DFT results

When monoclinic Ga2O3 (-1.5% biaxial strain in the (010) plane) is calculated with r2SCAN, the volume is 10 A^3/atom. Experiment gives unstrained Ga2O3 (C2/m) a volume of 10.44 Å³/atom (273 K, diffraction).
We ran PET-MAD-S 1.6 (machine-learned potential) on tetragonal MgZn2O3 (space group I4/mmm) (-0.8% biaxial strain in the (001) plane) and found that its volume is 10 A^3/atom.
We ran rigid-ion Morse (force field) on orthorhombic ZrTiGe2O8 (space group Immm) (at 2.5 GPa) and found that its volume is 10 A^3/atom.
When NbIrCo2 (space group P4/mmm) (-1.6% biaxial strain in the (110) plane) is calculated with HSE06, the volume is 12 A^3/atom.
When monoclinic CsRb3Br8 (space group Cm) is calculated with optPBE-vdW, the volume is 43 A^3/atom.
When orthorhombic Sn2Ge4SiC (space group Fmm2) (+2.4% uniaxial strain along [001]) is calculated with HSE03, the volume is 22 A^3/atom.
We ran SevenNet-l3i5 (machine-learned potential) on Li4HfPtO6 (space group C2) and found that its volume is 10 A^3/atom.
We ran PET-MAD-S 1.6 (machine-learned potential) on tetragonal CuO (space group P42/mmc) (+3% biaxial strain in the (100) plane) and found that its volume is 11 A^3/atom. In the lab, unstrained CuO (C2/c) shows a volume of 9.85 Å³/atom (diffraction).